Simulation summary

Calculations on rhombohedral Sn2ZrTiO6 in R3m with DFT (PBE) yield a ΔHf of -2.37 eV atom⁻¹.
Calculations on trigonal Al2Cu in P-3m1 (+1% isotropic strain within the (0001) plane) with PET-OMat-S (machine-learned potential) yield a mean atomic volume of 14.9 Å³/atom. In experiments on unstrained Al2Cu (I4/mcm), the volume is 14.96 Å³/atom (diffraction).
With MACE-MPA-0+D3(BJ) (machine-learned potential), we obtain for hexagonal MoSSe in P-6m2 (-2.4% isotropic strain within the (0001) plane) a mean atomic volume of 18.3 Å³/atom.
Calculations on Zn2GeSiN4 in Pc (+0.75% biaxial strain in the (001) plane) with HSE06@PBE yield a calculated direct gap Eg,dir of 4.161 eV.
With PBE+U, we obtain for triclinic FeAl2O4F in P1 a unit-cell edge length a of 6.551 Å, a b-axis lattice constant of 6.556 Å and a c lattice constant of 7.705 Å.
With DFT (PBE), we obtain for cubic dicobalt silicide in Fm-3m (AFM, alternating (111) planes) a magnetic moment per atom of 0.00 μ_B/atom.
Calculations on trigonal neodymium oxyselenide in P-3m1 (-2% isotropic strain within the (0001) plane) with DFT (PBE) yield a magnetic moment per atom of 1.20 μ_B/atom.
With DFT (PBE), we obtain for tetragonal niobium dioxide in I41/amd a mean atomic volume of 12.1 Å³/atom. When NbO2 (I41/a) is measured, the volume is 11.72 Å³/atom (diffraction).
With DFT (PBEsol), we obtain for 4H-ZnS in P63mc (+1.6% biaxial strain in the (10-10) plane, other dimensions held) a calculated bandgap energy of 1.93 eV. In experiments on unstrained ZnS (4H, P63mc), the band gap is 3.85 eV.
With PBE+D3(BJ), we obtain for Mg2PCl in R3m a bulk modulus B of 34 GPa.
Calculations on cubic PtInAl in F-43m (+2.4% isotropic strain within the (001) plane) with DFT (PBEsol) yield a DOS near EF (about ±0.2 eV) of 0.388 states/eV per atom, an average electron speed at the Fermi level of 10.60 10⁵ m/s, an E_strained − E_unstrained of 9.547 meV per atom and an average in-plane normal stress (+ tensile, − compressive) of 3.296 GPa.
Calculations on Ti3W3Al2C4 in P3m1 with r2SCAN meta-GGA yield a DOS near EF (about ±0.4 eV) of 0.370 states/eV per atom.
Calculations on monoclinic CoAu2CuSn4 in P2/m (+0.75% uniaxial strain parallel to [001]) with DFT (PBEsol) yield a mean atomic volume of 19.6 Å³/atom.
Calculations on layered hexagonal aluminum nitride in P63/mmc (-0.75% isotropic strain within the (10-10) plane) with r2SCAN meta-GGA yield an E_strained − E_unstrained of 1.295 meV per atom and an average in-plane normal stress (+ tensile, − compressive) of -2.589 GPa.
With HSE06@PBE, we obtain for Cd6Te5Se in P31m a calculated direct gap Eg,dir of 1.213 eV.
Calculations on monoclinic Mg5Cd2O7 in C2/m with optB86b-vdW yield a me* of 0.29 m0.